{"compound": "V6C3N", "space_group": "R3, No. 146", "system": "constrained to the Ta6C3N lattice", "method": "r2SCAN", "avg. NN distance r_NN [Å]": 2.142, "mean distance d_avg of the 4 nearest atoms from the V site [Å]": 2.179}
{"compound": "InAs", "space_group": "P4_2/mnm, No. 136", "method": "r2SCAN", "calculated VBM–CBM gap [eV]": 0.2, "expt.": "InAs (F-43m): band gap 0.35 eV (300 K)"}
{"compound": "LuZnPO", "space_group": "R-3m", "method": "HSE12", "calculated lowest direct band-gap energy E_dir [eV]": 2.078}
{"compound": "CoIrV", "space_group": "P6_3/mmc, No. 194", "system": "+0.75% biaxial strain parallel to (0001)", "method": "LDA", "calculated VBM–CBM gap [eV]": 0.0}
{"compound": "AgRbTe", "space_group": "P-6m2, No. 187", "method": "PET-OMAD-S (machine-learned potential)", "atomic volume [Å³/atom]": 34}
{"compound": "CuLaSb", "space_group": "P6_3mc, No. 186", "system": "constrained to the LaPtSb lattice", "method": "PBEsol", "bulk resistivity × MFP, c direction [10⁻¹⁶ Ω m²]": 13.10}
{"compound": "CdS", "space_group": "I4/m, No. 87", "method": "PET-OMat-S (machine-learned potential)", "remark": "without LO-TO splitting", "highest-frequency Γ mode without LO–TO splitting [cm-1]": 321, "expt.": "CdS (F-43m): highest zone-centre phonon 246 cm⁻¹ (film, 4.1 nm, 100 K, in situ resonant Raman)"}
{"compound": "InGaMgSe2Te2", "space_group": "C2, No. 5", "method": "r2SCAN", "remark": "without LO-TO splitting", "highest-frequency Γ mode without LO–TO splitting [cm-1]": 258}